Computed values

With SCAN, we obtain for Bi3(TeO6)(BO3) (P63) a volume of 13.9 A^3/atom. In the lab, Bi3(TeO6)(BO3) (P63) shows a volume of 13.97 Å³/atom (293 K, diffraction). With BEEF-vdW, we obtain for inverse spinel CoGa2O4 (Imma) a volume of 10.8 A^3/atom. With GGA-PBEsol, we obtain for GdPt2 (Fd-3m) a volume of 18.4 A^3/atom. In the lab, it shows a volume of 18.54 Å³/atom (diffraction). With GGA-PBEsol, we obtain for monoclinic Ga2S3 (Cc) a volume of 21.3 A^3/atom. In experiments on it, the volume is 21.34 Å³/atom (294 K, diffraction). Calculations on mohite (Cu2SnS3) with r2SCAN0 yield a volume of 20.0 A^3/atom. Experiment gives it a volume of 20.06 Å³/atom (293 K, diffraction). Calculations on D019 LaAl3 with rev-vdW-DF2 yield a volume of 22.1 A^3/atom. With r2SCAN0, we obtain for KSbSe2 (P-1) a volume of 31.3 A^3/atom. When it is measured, the volume is 30.48 Å³/atom (diffraction). With r2SCANh, we obtain for YVO4 (I41/amd) a volume of 13.2 A^3/atom. Measurements on YVO4 (I41/amd) find a volume of 13.28 Å³/atom (diffraction). With revTPSS, we obtain for gaspéite (NiCO3) a volume of 9.0 A^3/atom. When it is measured, the volume is 8.98 Å³/atom (diffraction). With PBE+D3, we obtain for Na2In2GeS6 (Cc) a volume of 24.7 A^3/atom. Experiment gives it a volume of 25.07 Å³/atom (293 K, diffraction). With revTPSS, we obtain for CeS (Fm-3m) a volume of 22.6 A^3/atom. When it is measured, the volume is 24.11 Å³/atom (diffraction). Calculations on Zn2MoO4(SeO3) (P21) with GGA-PBE yield a volume of 15.0 A^3/atom. Experiment gives it a volume of 13.87 Å³/atom (293 K, diffraction). Calculations on CsTmCdTe3 (Cmcm) with rVV10 yield a volume of 37.3 A^3/atom. Experiment gives it a volume of 36.54 Å³/atom (293 K, diffraction). With revTPSS, we obtain for orthorhombic GeS2 (Fdd2) (remark: it relaxed far from the starting structure) a volume of 28.9 A^3/atom. In the lab, GeS2 (Fdd2) shows a volume of 24.82 Å³/atom (diffraction). With HSEsol, we obtain for LuAu2 (I4/mmm) a volume of 19.4 A^3/atom. With revPBE, we obtain for K2WO4 (C2/m) a volume of 20.7 A^3/atom. As measured, it has a volume of 18.36 Å³/atom (diffraction).